Within r²SCAN, tetragonal ordered Hf0.5Zr0.5O2 in P-4m2 ((001) biaxial strain, ε = -1.6%) is found to have a calculated Eg of 5.00 eV.

Within PBE0, hexagonal Mg4AsI5 in P-62m is found to have a calculated Eg of 2.57 eV.

WTi2VO8 in Pmmm (-1% uniaxial strain along [100]) was studied in PW91, where its calculated Eg equals 0.00 eV.

tetragonal MgSnO2 (magnesium tin oxide) in P4mm was studied in HSE06@PBE, where its calculated Eg equals 2.80 eV.

orthorhombic ordered Ge0.5Si0.5O2 in Cmmm (+1.2% strain applied along the [001] axis) was studied in GW (G0W0@PBE), where its calculated Eg equals 5.39 eV.

tetragonal RuCoSi2 (ruthenium cobalt silicide) in P4/mmm (6 GPa) was studied in PBE, where its calculated Eg equals 0.00 eV.

Within PBEsol, Y2AlSi2 in Immm (+1.5% biaxial strain in the (001) plane, other dimensions held) is found to have a calculated Eg of 0.00 eV.

orthorhombic Sr2ScNbO6 (strontium scandium niobium oxide) in Amm2 ((010) biaxial strain, ε = -1.5%) was studied in HSEsol (remark: doubtful: the step to a band edge, which was taken from another method's bands, may not hold here), where its calculated Eg equals 2.61 eV.

WMoS4 in P-6m2 (at 4 GPa) was studied in GLLB-SC, where its calculated Eg equals 1.06 eV. Experiment gives WMoS4 (alloy, P63/mmc) at ambient pressure a band gap of 1.4 eV (photoluminescence at ambient conditions).

Within HSEsol, a 2D slab of HfSSe (+2.25% in-plane biaxial strain) is found to have a calculated Eg of 1.64 eV.

Within HSE06@PBE, monoclinic Bi2Sb2SeTe5 in Cm (+1.5% strain applied along the [010] axis) is found to have a calculated Eg of 0.20 eV.

Within PBE, orthorhombic ScPb2TaO6 (scandium lead tantalum oxide) in Amm2 (+3.6% biaxial strain in (010), no Poisson relaxation) is found to have a calculated Eg of 2.90 eV.

Rb2CaH2Cl2 in P4/mmm (on the lattice of K2CaH2Cl2) was studied in WC, where its calculated Eg equals 3.54 eV.

Within PBEsol, a sheet of CrGaS2Cl2 (on the lattice of CrGaS2Br2) is found to have a calculated Eg of 0.36 eV.

Ti2VS4Se2 in P3m1 was studied in PBE+D3(BJ), where its calculated Eg equals 0.00 eV.

Within LAK, 6H-SiC in P63mc is found to have a calculated Eg of 2.83 eV. In experiments on SiC (P63mc), the band gap is 2.86 eV (α (mainly 6H), 298 K).

Within HSE06, Sn2ZrTiO6 in Amm2 is found to have a calculated Eg of 3.06 eV.

Within GW (G0W0@PBE), wurtzite gallium mononitride in P6_3mc (7.5 GPa) is found to have a calculated Eg of 3.17 eV. In experiments on GaN (hexagonal, P63mc) at ambient pressure, the band gap is 3.4 eV.

Within PBE, tetragonal ordered Zr0.5Ti0.5S2 in P-4m2 is found to have a calculated Eg of 0.24 eV.

Ni2Cu3Al3 in C2/m (+3% biaxial strain in the (010) plane, other dimensions held) was studied in r²SCAN, where its calculated Eg equals 0.00 eV.

Within PBEsol, trigonal elemental selenium (1.5 GPa) is found to have a calculated Eg of 0.23 eV. As measured, Se (grey (trigonal), P3121) at ambient pressure has a band gap of 1.8 eV.

Within PBE0@PBE, monoclinic LaTa3O9 (lanthanum tantalum oxide) in C2/m (+1% strain applied along the [010] axis) is found to have a calculated Eg of 4.82 eV. Experimentally, unstrained LaTa3O9 (perovskite) has a band gap of 3.87 eV.

Within PBEsol0, monoclinic dirubidium molybdate (+2.25% strain along the [100] axis, no transverse cell relaxation) is found to have a calculated Eg of 6.65 eV.

Within PBE0, rhombohedral CdSnF6 (cadmium tin fluoride) in R-3 (+4.5% biaxial strain in (0001), no Poisson relaxation) is found to have a calculated Eg of 6.58 eV.

Within HSE03, antiperovskite Cu3AgN is found to have a calculated Eg of 0.00 eV.

Within HSEsol, trigonal ordered AlP0.5Sb0.5 in P3m1 is found to have a calculated Eg of 0.91 eV.

Within PBE0@PBE, rhombohedral SnGeSeTe in R3m is found to have a calculated Eg of 1.09 eV.

Within PW91, cubic intermetallic V6GaSn in Pm-3 (FM spin arrangement) is found to have a calculated Eg of 0.00 eV.

cubic hafnium(IV) sulfide (HfS2) in Fm-3m was studied in LDA, where its calculated Eg equals 0.00 eV. In experiments on HfS2 (P-3m1), the band gap is 1.9 eV.

Within PBE, monoclinic Mg10GeBi in C2 ((001) biaxial strain, ε = +2.4%) is found to have a calculated Eg of 0.00 eV.

Within PBE+D3(BJ), rhombohedral Rb2Cs2PI in R-3m (remark: doubtful: the gap is so narrow that the bands may be crossed or inverted) is found to have a calculated Eg of 0.07 eV.

trigonal Hf2WMo3N6 (hafnium tungsten molybdenum nitride) in P3m1 (3 GPa) was studied in PBEsol, where its calculated Eg equals 0.00 eV.